First-principles data

With DFT (r2SCAN), we obtain for ordered ZnS0.75Se0.25 in P3m1 an atomic volume of 20.4 Å3/atom. With PET-MAD-S 1.6 (machine-learned potential), we obtain for CsPbBr2I in Amm2 an atomic volume of 44.7 Å3/atom. With MACE-MPA-0 (machine-learned potential), we obtain for ordered Mg0.5Zn0.5O in P3m1 an atomic volume of 12.3 Å3/atom. With PW91, we obtain for ordered Sc0.5Al0.5N in R-3m (under biaxial strain of +2% in the (11-20) plane) an atomic volume of 10.3 Å3/atom. Calculations on RuCoSi4 in R-3m (at a pressure of 3 GPa) with DFT-PBEsol yield an atomic volume of 13.4 Å3/atom. Calculations on ThGa in Pnma (+0.75% uniaxial strain along [001]) with DFT (r2SCAN) yield an atomic volume of 25.8 Å3/atom. Experimentally, unstrained ThGa (Pnma) has a volume of 25.58 Å³/atom (diffraction). Calculations on Hg2Zn2SeSTe2 in Pmm2 with DFT (LDA) yield an atomic volume of 26.5 Å3/atom. With MACE-MPA-0 (machine-learned potential), we obtain for CoPd2NiGe4 in Pm an atomic volume of 15.0 Å3/atom. Calculations on SnGe3Si2N8 in Pm (-0.8% axial strain in the [010] direction) with DFT-PBEsol yield an atomic volume of 12.2 Å3/atom. Calculations on NaAgCl2 in P3m1 with DFT-PBEsol yield an atomic volume of 21.1 Å3/atom. Calculations on GaAl2F9 in P4/mmm with SevenNet-l3i5 (machine-learned potential) yield an atomic volume of 12.7 Å3/atom. With GFN1-xTB (tight binding), we obtain for ordered Sn0.3Si0.7 in Imm2 an atomic volume of 24.6 Å3/atom. Calculations on CoFe in P-1 with MEAM (force field) yield an atomic volume of 11.4 Å3/atom. Experiment gives CoFe (Pm-3m) a volume of 11.66 Å³/atom (diffraction). Calculations on In2AlAsSb2 in Imm2 (at a pressure of 4.5 GPa) with DFT (LDA) yield an atomic volume of 27.2 Å3/atom. With DFT (LDA), we obtain for TiSiO4 in Cmmm (under biaxial strain of +1% in the (001) plane) an atomic volume of 9.0 Å3/atom. With DFT-PBE, we obtain for Cu3NbSe2S2 in Cmm2 (under biaxial strain of -1% in the (001) plane) an atomic volume of 22.0 Å3/atom. With MACE-MPA-0 (machine-learned potential), we obtain for CuCo2P2I2 in F-43m an atomic volume of 21.1 Å3/atom. With DFT-PBE, we obtain for Cs5RbBr6 in P2/m an atomic volume of 41.5 Å3/atom. With EAM (force field), we obtain for Fe3PtNi2 in C2/m (under biaxial strain of +1% in the (001) plane) an atomic volume of 11.6 Å3/atom. With PET-OMat-S (machine-learned potential), we obtain for Al3SbAs2 in I-4m2 an atomic volume of 25.7 Å3/atom. Calculations on Au with CHGNet 0.3.0 (machine-learned potential) yield an atomic volume of 18.2 Å3/atom. In experiments on Au (Fm-3m), the volume is 16.96 Å³/atom (diffraction). With optB88-vdW, we obtain for A15 Ta an atomic volume of 18.6 Å3/atom. In the lab, Ta (P-421m) shows a volume of 18.44 Å³/atom (295 K, diffraction). With PET-OMAD-S (machine-learned potential), we obtain for Ga5N4Sb in I-4m2 an atomic volume of 14.3 Å3/atom. Calculations on NbW2CN2 in P-6m2 (+1.2% axial strain in the [0001] direction) with PET-OMAD-S (machine-learned potential) yield an atomic volume of 10.4 Å3/atom. With DFT-PBE, we obtain for gamma-Ag3SI an atomic volume of 24.1 Å3/atom. When it is measured, the volume is 23.06 Å³/atom (diffraction). Calculations on Pb2STe in P4/mmm with DFT-PBE yield an atomic volume of 31.5 Å3/atom. Calculations on AgBi2 in R-3m with DFT-PBE yield an atomic volume of 27.5 Å3/atom. With DFT (r2SCAN), we obtain for ordered In0.5Al0.5N in Pmc2_1 an atomic volume of 12.8 Å3/atom. Calculations on Nb2O5 in I4/mmm with DFT (LDA) yield an atomic volume of 18.5 Å3/atom. In the lab, Nb2O5 (C2/c) shows a volume of 11.91 Å³/atom (diffraction). With DFT-PBE, we obtain for Ni4In7Sb in R3m an atomic volume of 20.4 Å3/atom. Calculations on PbCd5Se6 in P3m1 (under biaxial strain of +2.4% in the (0001) plane) with DFT-PBE yield an atomic volume of 32.2 Å3/atom. Calculations on WCr2B3 in Amm2 with DFT-PBEsol yield an atomic volume of 8.9 Å3/atom.